Calculated properties

crystal, space group, system, functional, remark, result, expt.
H6Li4Ru, "R-3c, no. 167", -, AM05, -, computed largest gap near EF 2.364 eV; computed gap between the highest occupied and lowest unoccupied levels 2.364 eV, -
BeCdHg2Te4, I-4, -, HSE06 hybrid DFT, -, computed band gap 1.19 eV, -
Au4Pd3Y, "Immm, no. 71", "(100)-oriented surface, 7.9 Å film", r2SCAN meta-GGA, -, surface energy σ 1.36 J/m², -
BaCoO8Sr3Ti, "Amm2, no. 38", -, DFT (PBEsol), -, total magnetic moment per atom 0.07 μB per atom, -
In2N4ScY, "P2/m, no. 10", "neutral yttrium-on-scandium antisite defect, 32-atom cell", r2SCAN meta-GGA, -, computed largest gap near EF 2.300 eV; computed gap between the highest occupied and lowest unoccupied levels 2.300 eV, -
Ca3Pt2In3, P-62m, -, DFT (PBEsol), without LO-TO splitting, highest optical phonon frequency at Γ 219 cm^-1, -
lithium niobate-type magnesium titanate, -, "(11-20)-oriented surface, 5.1 Å film", HSE06 hybrid DFT, -, average nearest-neighbor distance 1.844 Å; distance between the top and bottom atomic planes of the slab 4.229 Å; shortest interatomic distance 1.715 Å, -
gamma-germanium nitride, -, -, HSE06 hybrid DFT, -, computed largest gap near EF 3.439 eV; computed gap between the highest occupied and lowest unoccupied levels 3.439 eV, -
α-CsReO4, I41/amd, "(001) surface, 11.0 Å film", SevenNet-0 (machine-learned potential), -, surface energy σ 0.14 J/m², -
Sc6SbSe5, C2/m, "Te substituting for Se (site 1 of 3), 1 in 20", DFT (PBEsol), -, N(E) within ~0.4 eV of EF 0.566 states/eV per atom, -
Ti2CSb, R-3m, "B substituting for C, 1 in 7", r2SCAN meta-GGA, -, a 3.244 Å; lattice parameter c 20.17 Å; average distance from the impurity site to the 6 nearest atoms 2.205 Å; change in average atomic volume 0.787 %, -
double perovskite La2O6PtZn, -, "(010)-oriented surface, 11.4 Å film", r2SCAN meta-GGA, -, surface energy σ 1.48 J/m², -
α-iron disilicide, -, "vanadium incorporated on the silicon sublattice, 1 in 16", TASK, -, N(E) within ~0.4 eV of EF 0.469 states/eV per atom, -
Na4UO5, I4/m, "(001) surface, 9.2 Å film", r²SCAN+rVV10, -, surface energy σ 0.71 J/m², -
I5K2Mn, "I4mm, no. 107", "(100)-oriented surface, 12.5 Å film", vdW-DF, -, conduction band minimum below the vacuum level 5.43 eV, -
As3Ga3InP, "R3m, no. 160", "neutral arsenic-on-phosphorus antisite defect, 32-atom cell", DD-RSH-CAM, -, computed largest gap near EF 0.889 eV; computed gap between the highest occupied and lowest unoccupied levels 0.889 eV, -
CZTS, "I-4, no. 82", "sodium incorporated on the copper sublattice (site 2 of 2), 1 in 8", HSE06 hybrid DFT, -, substitution energy E_sub -0.91 eV, -
Zr2Zn3, Cmcm, "(001) surface, 4.2 Å film", DFT-LDA, -, N(E) within ~0.2 eV of EF 1.021 states/eV per atom, -
Na2NiO3, "C2/m, no. 12", -, DFT (PBEsol), -, atomic volume 10.1 A^3/atom, -
F7K2Mn2Rb, "I4/mmm, no. 139", "aluminum incorporated on the manganese sublattice, 1 in 4", WC, not the ground state; doubtful: it includes the strain energy of another functional's geometry, substitution energy E_sub -1.22 eV, -
AlAuTi, "P63/mmc, no. 194", "(11-20)-oriented surface, 4.4 Å film", HSE12s, -, computed band gap 0.00 eV, -
Ti5Ni4P4, P-1, "neutral Ni-on-P antisite, 26-atom cell, from the pure elements", PET-OMat-S (machine-learned potential), -, defect formation energy 2.77 eV, -
WAg, Cmme, -, DFT-LDA, -, N(E) within ~0.2 eV of EF 0.514 states/eV per atom; average Fermi velocity 5.521 10⁵ m/s, -
monoclinic zirconia, -, "ruthenium incorporated on the zirconium sublattice, 6.25% Ru", HSE06 hybrid DFT, -, computed largest gap near EF 2.331 eV; computed gap between the highest occupied and lowest unoccupied levels 2.331 eV; net spin magnetization integrated over the cell 2 μ_B; largest atomic spin magnetic moment 1.296 μ_B, undoped ZrO2 (P21/c): band gap 5.5 eV
FeSe2Tl, "C2/m, no. 12", -, HSE06 hybrid DFT, not the ground state; doubtful, N(E) within ~0.2 eV of EF 0.375 states/eV per atom, -
Li2RaSe4Sn, "I-42m, no. 121", "(100)-oriented surface, 10.7 Å film", HSE06 hybrid DFT, -, conduction band minimum below the vacuum level 3.62 eV, -
Br3LiSn, "R3c, no. 161", "germanium incorporated on the tin sublattice, 1 in 8", rSCAN, -, computed largest gap near EF 3.357 eV; computed gap between the highest occupied and lowest unoccupied levels 3.357 eV, -
RhNi4Cu4, I4/mmm, "(001) surface, 3.5 Å film", r2SCAN meta-GGA, -, total magnetic moment per atom 0.44 μB per atom, -
N2NbTa, "Imm2, no. 44", "(100)-oriented surface, 4.3 Å film", SevenNet-l3i5 (machine-learned potential), -, surface energy σ 3.26 J/m², -
Mo8NbW3, "Cmmm, no. 65", "(010)-oriented surface, 4.7 Å film", vdW-DF, -, N(E) within ~0.2 eV of EF 1.673 states/eV per atom, -
As3Cd2KZn2, "R-3m, no. 166", "selenium incorporated on the arsenic sublattice (4-fold site), 1 in 12", r2SCAN meta-GGA, -, computed largest gap near EF 0.316 eV; computed gap between the highest occupied and lowest unoccupied levels 0.000 eV, -
Mg3MnO4, "I4/mmm, no. 139", "(100)-oriented surface, 6.4 Å film", HSE12, not the ground state, total magnetic moment per atom 0.62 μB per atom, -